First-principles data

According to r2SCAN meta-GGA, KCuH3 in I4/mcm (-2.4% uniaxial strain along [110]) (remark: doubtful: the cells may differ in a second way, such as a distortion that only some of them made, so their differences needn't come from the stated change) has a strain energy per atom of -2.366 meV/atom and a uniaxial stress σ (positive in tension) of 0.419 GPa.
At the GGA-PBE level, B<sub>2</sub>AlP<sub>2</sub>As in P3m1 (+1.2% uniaxial strain along [0001]) shows a mean ε<sub>trans</sub> of -0.188 %.
At the DFT-LDA level, Na<sub>6</sub>SbBi in P-6m2 (+1% uniaxial strain along [0001]) (remark: doubtful: the gap is so narrow that the bands may be crossed or inverted) shows a calculated band gap E<sub>g</sub> of 0.11 eV.
At the GGA-PBE level, PdCo in R-3m (remark: not the ground state) shows a density of electronic states g(E) within roughly 0.4 eV on either side of the Fermi level of 1.613 states/eV per atom and a maximum spin magnetic moment on a single atom of 1.900 Bohr magnetons. Experimentally, PdCo (alloy, Fm-3m) has an ordered moment of 2 μB (for Co, neutron diffuse scattering).
According to GGA-PBE, AlB<sub>2</sub>P<sub>2</sub>Sb in P3m1 (at 2.5 GPa) has a mean atomic volume of 16.6 A^3/atom.
According to LAK, ordered Ge<sub>0.2</sub>Sn<sub>0.8</sub>S<sub>0.4</sub>Te<sub>0.6</sub> in I4mm (at 1.5 GPa) has a calculated band gap E<sub>g</sub> of 0.00 eV.
According to GGA-PBEsol, HfWO<sub>5</sub> in C2 (+2.4% biaxial strain in the (100) plane) has a strain energy per atom of 10.51 meV/atom and an average in-plane normal stress (+ tensile, − compressive) of 5.944 GPa.
At the HSE06@PBE level, α-quartz SiO<sub>2</sub> (-2% uniaxial strain along [0001]) shows a calculated direct band gap of 8.008 eV. In the lab, unstrained SiO2 (P42/mnm) shows an optical gap of 8.75 eV (single crystal, 290 K, optical absorption threshold).
At the PBE0@PBE level, Cs2O6IBr in Cm (-3% biaxial strain in the (001) plane, other dimensions held) shows a calculated direct band gap of 4.851 eV.
At the SevenNet-0 (machine-learned potential) level, Li<sub>2</sub>NbBiO<sub>6</sub> in R3 (-1.6% uniaxial strain along [1-100]) shows a strain energy per atom of 0.877 meV/atom and a uniaxial stress σ (positive in tension) of -1.332 GPa.
According to GGA-PBE, LiHTa2O6 in R3 (at 20 GPa) has a calculated band gap E<sub>g</sub> of 3.44 eV.
At the GGA-PBE level, ordered Sc<sub>0.25</sub>Al<sub>0.25</sub>Ga<sub>0.5</sub>N in R3m (+1.6% biaxial strain in the (0001) plane, other dimensions held) shows a lowest zone-center optical phonon frequency (negative if imaginary) of 97.25 cm-1, an average electronic part of the relative permittivity of 8.533, a long-wavelength index of refraction (isotropic average) of 2.921 and a double refraction (n<sub>e</sub> − n<sub>o</sub>) of -0.064.
At the PET-OMat-S (machine-learned potential) level, RhNiCu in Fmm2 shows an E<sub>form</sub> of 0.16 eV atom⁻¹.
According to r2SCAN meta-GGA, a free-standing 2D crystal of GeSb<sub>2</sub>SeTe<sub>3</sub> (+3% biaxial strain in its plane) (remark: doubtful) has a CBM depth below vacuum of 5.26 eV.
At the r2SCAN meta-GGA level, Mn<sub>5</sub>CdS in P4/mmm (on the lattice of Mn5CdSe) shows a density of electronic states g(E) within roughly 0.4 eV on either side of the Fermi level of 0.665 states/eV per atom and a maximum spin magnetic moment on a single atom of 3.989 Bohr magnetons.
According to GGA-PBEsol, CdSe in F-43m (on the lattice of CdS) has a calculated band gap E<sub>g</sub> of 0.73 eV. In experiments on unstrained CdSe (sphalerite, F-43m), the band gap is 1.7 eV (300 K, direct).